Crystal; Symmetry; measured; Theory; V/N [A^3/atom]
Na2Lu2B2TeO10; P21/c; volume = 11.66 Å³/atom (293 K, diffraction); r²SCAN; 11.7
LaPN2; C2/c; -; HSE; 17.4
ZrVSi; P4/nmm; volume = 16.41 Å³/atom (diffraction); r²SCAN; 16.3
MgZn3Se4; P-43m; -; HSE; 23.9
NaIr2GaAs; P4/nmm; -; r²SCAN; 17.3
RbGd2CuSe4; Cmcm; volume = 26.63 Å³/atom (diffraction); r²SCAN; 26.9
YRhGe2; Immm; -; r²SCAN; 18.8
SrCd2P2; P-3m1; -; HSE; 24.0
YNi4B; P6/mmm; -; r²SCAN; 12.2
double perovskite Dy2NiMnO6; -; -; r²SCAN+U; 10.8
Mg4Sb2O9; P-3c1; -; r²SCAN; 10.8
Ni2Bi3; P63/mmc; -; r²SCAN; 22.5
Pm6ZnS4; Cmcm; -; r²SCAN+rVV10; 25.0
TbPdAl; P-62m; -; r²SCAN; 19.8
Y3Sb2Te; Immm; -; r²SCAN+rVV10; 29.4
DyAl3(BO3)4; R32; volume = 9.02 Å³/atom (100 K, diffraction); r²SCAN; 9.0
orthorhombic As2O5; -; volume = 12.07 Å³/atom (diffraction); r²SCAN+rVV10; 12.1
Ta3S4; P63/m; -; r²SCAN; 19.2
SrAg; Cmcm; SrAg (Pnma): volume = 31.59 Å³/atom (diffraction); r²SCAN; 31.6
Zn3Ta2O8; C2/c; volume = 12.26 Å³/atom (diffraction); HSE; 12.4
Sc2CBr2; R-3m; -; HSE06+D3; 19.0
Zr4Ga2S; C2/m; -; r²SCAN; 19.5
ScRu2Al; P4/mmm; -; r²SCAN; 14.7
PuBi2; Cmcm; -; r²SCAN+rVV10; 29.6
ZrTeSe; P21/m; -; HSE; 31.5
Zr6Sn2O; P4/mnc; -; r²SCAN; 20.1
α-Bi5O7I; -; volume = 19.24 Å³/atom (diffraction); r²SCAN; 20.0
Y6In2O; Fm-3m; -; r²SCAN; 25.4
PdCu5Ga2; Pbam; -; r²SCAN; 12.6
Y2Ti2O5S2; I4/mmm; -; r²SCAN; 14.8
CaAuCd; Pnma; -; r²SCAN; 23.5
ZnAlPSe; R3m; -; HSEsol; 21.1